First-principles data

hexagonal tantalum diboride
functional: DFT (LDA)
elastic constant C33: 498 GPa
elastic constant C44: 239 GPa
elastic constant C66: 251 GPa

monoclinic lanthanum dititanate
functional: r²SCAN+D4
volume: 12.6 Å³/atom
expt.: volume = 12.65 Å³/atom (diffraction)

orthorhombic lithium copper vanadate (Imma, #74)
functional: r²SCAN+D3
remark: in its own antiferromagnetic order
net magnetic moment: 0.00 μB/atom
expt.: saturation moment per atom = 0.1643 μB (single crystal, in a saturating field, along c, 1.3 K, pulsed-field magnetisation)

claudetite (diarsenic trioxide) (P2_1/c, #14)
functional: r²SCANh
volume: 16.3 Å³/atom
expt.: volume = 15.74 Å³/atom (diffraction)